P2Se3 (P21/c) was studied in PBE+D3(BJ), where its volume equals 24 Å³ per atom. monoclinic Al₆P₃As₂Sb (No. 8) was studied in PBEsol+D3, where its volume equals 22 Å³ per atom. Within MACE-MPA-0 (machine-learned potential), orthorhombic AgCuAs₂S₂ (No. 31) is found to have a volume of 22 Å³ per atom. monoclinic SnGe₃C₄ (No. 12) was studied in GFN1-xTB (tight binding), where its volume equals 13 Å³ per atom. Within r2SCAN, monoclinic Al₄NPAs₂ (No. 8) (-3% (001) biaxial strain) is found to have a volume of 18 Å³ per atom. Within PBE, alpha-Ti (No. 194) (-1% (0001) biaxial strain) is found to have a volume of 17 Å³ per atom. Experiment gives unstrained Ti (P63/mmc) a volume of 17.66 Å³/atom (diffraction). Within PET-OMat-S+D3(BJ) (machine-learned potential), tetragonal hafnium selenide HfSe₂ (No. 137) (at a pressure of 0.5 GPa) is found to have a volume of 23 Å³ per atom. Within CHGNet 0.3.0 (machine-learned potential), hexagonal Co₄InTl intermetallic (No. 187) is found to have a volume of 15 Å³ per atom. K2BaGeO4 (I-4) (at 6 GPa) was studied in WC, where its volume equals 17 Å³ per atom. hcp Re (No. 194) (at a pressure of 10 GPa) was studied in PET-OMAD-S (machine-learned potential), where its volume equals 14 Å³ per atom. In the lab, Re (P63/mmc) at ambient pressure shows a volume of 14.71 Å³/atom (diffraction). rhombohedral ZnSiN₂ (No. 160) (ε_[112̄0] = -0.75%, uniaxial) was studied in PBEsol, where its volume equals 10 Å³ per atom. Within r2SCAN, cubic scandium gallium germanide Sc₃GaGe (No. 221) is found to have a volume of 25 Å³ per atom. Within PET-MAD-S 1.6 (machine-learned potential), trigonal gallium aluminum bromide GaAl₂Br₉ (No. 164) is found to have a volume of 32 Å³ per atom. trigonal MgSiAs₂ (No. 156) was studied in PET-OMAD-S (machine-learned potential), where its volume equals 24 Å³ per atom. Within PBEsol, trigonal hafnium titanium aluminum nitride Hf₂Ti₂AlN₃ (No. 164) is found to have a volume of 12 Å³ per atom. Within PBE, In3GaSbAs3 (R3m) is found to have a volume of 30 Å³ per atom. Within PET-OMAD-S (machine-learned potential), rhombohedral Ti₄HfCN₄ (No. 160) is found to have a volume of 10 Å³ per atom. rhombohedral GaB₃N₂P₂ (No. 160) was studied in rev-vdW-DF2, where its volume equals 10 Å³ per atom. tetragonal TiSi₂N₄ (No. 122) was studied in PBE, where its volume equals 11 Å³ per atom. tetragonal lead silicide PbSi₂ (No. 119) was studied in r2SCAN, where its volume equals 26 Å³ per atom. monoclinic iron gallium arsenide Fe₂GaAs (No. 4) (-2% (001) biaxial strain) was studied in MACE-MPA-0 (machine-learned potential), where its volume equals 13 Å³ per atom. Within PBEsol, hexagonal LiPd intermetallic (No. 187) (-1.5% (101̄0) biaxial strain) is found to have a volume of 13 Å³ per atom. When unstrained LiPd (P-6m2) is measured, the volume is 13.70 Å³/atom (diffraction). Sc3Al2N5 (R-3m) (-0.5% uniaxial strain along [0001]) was studied in PBEsol, where its volume equals 10 Å³ per atom. Within r2SCAN, trigonal Hg₆S₂Se₃Te (No. 156) is found to have a volume of 29 Å³ per atom. rhombohedral CdGePAs (No. 160) was studied in rev-vdW-DF2, where its volume equals 26 Å³ per atom. tetragonal Cd₃S₂Te (No. 119) was studied in Stillinger-Weber (force field), where its volume equals 28 Å³ per atom. monoclinic indium gallium aluminum nitride In₂GaAlN₄ (No. 7) was studied in PBEsol, where its volume equals 13 Å³ per atom. Within MACE-MPA-0 (machine-learned potential), rhombohedral indium copper tantalum oxide InCuTa₂O₆ (No. 155) is found to have a volume of 13 Å³ per atom. Within PBEsol, orthorhombic cesium copper niobium selenide Cs₂CuNbSe₄ (No. 70) (at a pressure of 0.5 GPa) is found to have a volume of 32 Å³ per atom. Experimentally, Cs2CuNbSe4 (Fddd) at ambient pressure has a volume of 33.39 Å³/atom (293 K, diffraction). Cu was studied in CHGNet 0.3.0 (machine-learned potential), where its volume equals 12 Å³ per atom. Experimentally, it has a volume of 11.49 Å³/atom (180 K, diffraction). Within GFN1-xTB (tight binding), 1T-TiS₂ (-1% (0001) biaxial strain) (remark: doubtful: it relaxed to a cell whose proportions differ from the given one's by over 8%) is found to have a volume of 17 Å³ per atom. As measured, unstrained TiS2 (P-3m1) has a volume of 19.14 Å³/atom (diffraction). Within r2SCAN, Pt is found to have a volume of 15 Å³ per atom. Measurements on it find a volume of 15.09 Å³/atom (diffraction).